## CoFe3O16P4 [Pm]
PBEsol+DMFT at 600 K results
magnetic-ion contribution to the states at the poorer edge of that gap: 27 %

## Fe2Mn [Cmcm]
r2SCAN meta-GGA results
remark: the magnetic order is undecided
net spin moment: 3.12 μ_B/atom

## BaC2O6Rb2 [R-3m]
r2SCAN meta-GGA results
shear modulus: 15 GPa
modulus of elasticity: 41 GPa

## kusachiite (copper bismuth oxide)
r2SCAN+U+rVV10 results
largest site-resolved magnetic moment: 0.65 Bohr magnetons
saturation magnetic polarisation Js: 0.00 T
energy change from FM to the most stable non-FM ordering: -8 meV per magnetic atom
experiment: ordered moment = 0.93 μB (for Cu, 1.5 K, neutron powder diffraction)

## α-manganese molybdate
r2SCAN+U+rVV10 results
net spin moment: 0.00 μ_B/atom

## TaMo2O6 [P42/mnm]
r2SCAN meta-GGA results
mean atomic volume: 11.5 A^3/atom

## Hg2Se3TeZn2 [C2]
r2SCAN+rVV10 results
mean atomic volume: 26.8 A^3/atom

## As3LaZn3 [Pnma]
r2SCAN+rVV10 results
net spin moment: 0.00 μ_B/atom

## Hf2N3Ti [I4/mmm]
r2SCAN meta-GGA results
net spin moment: 0.00 μ_B/atom

## AlGaP2 [P-4m2]
r2SCAN meta-GGA results
bulk modulus B0: 89 GPa

## V2O(PO4) [I41/amd]
r2SCAN meta-GGA results
largest site-resolved magnetic moment: 1.91 Bohr magnetons
saturation magnetic polarisation Js: 0.65 T
spin polarization ratio at the Fermi energy (absolute value): 100 %
energy change from FM to the most stable non-FM ordering: 8 meV per magnetic atom
experiment: V2O(PO4) (C2/c): ordered moment = 1.4 μB (single crystal, for V, 4 K, single-crystal neutron diffraction); VP0.5O2.5 (alloy, C2/c): saturation moment per atom = 0.0775 μB (2 K, magnetisation)

## AuNi4Sc(2 1 0) surface [F-43m]
r2SCAN meta-GGA results
surface energy: 2.15 J m⁻²